First-principles data

Experimentally, K4Nb6O17 (Pna21) has a volume of 15.55 Å³/atom (diffraction). K4Nb6O17 in Pna21 was studied in optB86b-vdW, where its volume equals 15.5 Å³/atom.
Within vdW-DF2, ScCu2 in I4/mmm is found to have a volume of 16.4 Å³/atom.
As measured, HoFeO3 (Pnma) has a volume of 11.22 Å³/atom (diffraction). HoFeO3 perovskite was studied in GGA-PBE, where its volume equals 11.3 Å³/atom.
In the lab, Li2In2GeSe6 (Cc) shows a volume of 25.68 Å³/atom (296 K, diffraction). Within PBE0, Li2In2GeSe6 in Cc is found to have a volume of 26.6 Å³/atom.